Q: What does DFT-PBEsol give for Cd₃Zn₃SSe₅ in Cm, No. 8?
A: The mean atomic volume is 24.5 Å^3/atom.

Task: estimate the GFN1-xTB (tight binding) result for dibismuth tritelluride (Bi₂Te₃) in C2, No. 5.
Answer: mean atomic volume 30.5 Å^3/atom
In experiments on Bi2Te3 (R-3m), the volume is 33.87 Å³/atom (diffraction).

Q: What does DFT-PBEsol give for Mn₅Pt in Cmmm, No. 65?
A: The net spin moment is 0.00 Bohr magnetons per atom.

Q: What does DFT-PBEsol give for ordered Ba₀.₅Sr₀.₅Co₂C₂ in I422, No. 97 (remark: doubtful: the cell is unstable against strain in DFT)?
A: The stiffness matrix element C11 is 175.8 GPa, the stiffness matrix element C12 is 287.7 GPa, the stiffness matrix element C13 is 32.08 GPa, the stiffness matrix element C33 is 75.80 GPa and the stiffness matrix element C44 is 7.66 GPa.